Computed values

protactinium tetrachloride(001) slab (I4<sub>1</sub>/amd, tetragonal), 13.1 Å film by HSE => magnetic moment per atom 0.2 μ_B/atom
Nb<sub>3</sub>V<sub>2</sub>Ru<sub>3</sub> (Amm2, orthorhombic) by PET-OMat-S (machine-learned potential) => polycrystalline shear wave velocity 3.001 km/s, Debye temperature from elastic constants 402.7 K
cobalt thiogallate (I-4, tetragonal) by mBEEF => maximum spin magnetic moment on a single atom 2.425 Bohr magnetons
β-bismuth tantalate, As<sub>Ta</sub> center (site 2 of 2), 25% As by HSE => cell length a 5.552 Å, lattice parameter b 7.606 Å, unit cell dimension c 7.667 Å, mean dopant–neighbour distance over the 6 closest atoms 1.848 Å, change in average atomic volume -4.252 %
KScTi<sub>2</sub>O<sub>6</sub>(001) slab (C2/c, monoclinic), 11.7 Å film by MACE-MPA-0 (machine-learned potential) => surface energy 0.7 J/m²
CaPd<sub>2</sub>SiP(100) slab (I4mm, tetragonal), 6.2 Å film by PET-OMAD-S (machine-learned potential) => surface energy 1.2 J/m²
Ti<sub>2</sub>ZrMoSe<sub>8</sub>, S<sub>Se</sub> center (next to 1 Mo and 2 Ti) in a sheet, 1 in 16 by HSE => electron work function 5.7 eV
YNbSn (P4/nmm), neutral Nb-on-Y antisite, 24-atom cell by optB88-vdW => electronic density of states near the Fermi level (within about 0.4 eV) 0.806 states/eV per atom
Rh<sub>5</sub>NiS<sub>8</sub> (I-4m2, tetragonal), neutral Va<sub>S</sub> center (next to 4 Rh), 28-atom cell by GGA-PBEsol => electronic density of states near the Fermi level (within about 0.4 eV) 0.606 states/eV per atom
YRhAu<sub>2</sub>(100) slab (I-4m2, tetragonal), 12.5 Å film by TM (remark: doubtful: it includes the strain energy of another functional's geometry) => surface energy 1.7 J/m²
Ti3Pd4In2 (P-3m1) by PBEsol+SOC => magnetic moment per atom 0.1 μ_B/atom
calcium tin oxide (R-3, rhombohedral), Pt<sub>Ca</sub> center, 1 in 6 by HSE => calculated largest E<sub>g</sub> near the Fermi energy 2.441 eV, calculated electronic gap between occupied and empty levels 2.441 eV, total spin moment per cell 2 Bohr magnetons, maximum spin magnetic moment on a single atom 1.377 Bohr magnetons; vs experiment: undoped CaSnO3 (R-3): band gap 4.4 eV (powder, optical absorption)
IrPtGe<sub>2</sub>(010) slab (P2<sub>1</sub>/m, monoclinic), 7.4 Å film by GGA-PBEsol => electron work function 4.8 eV
Ir<sub>3</sub>Co<sub>4</sub>Pt(110) slab (P4mm, tetragonal), 7.5 Å film by HSE => electron work function 4.9 eV
CeTeCl(100) slab (P4/nmm, tetragonal), 6.6 Å film by GGA-PBEsol => electron work function 4.3 eV
Al4PAs3 (Pm) by r²SCAN => calculated largest E<sub>g</sub> near the Fermi energy 2.029 eV, calculated electronic gap between occupied and empty levels 2.029 eV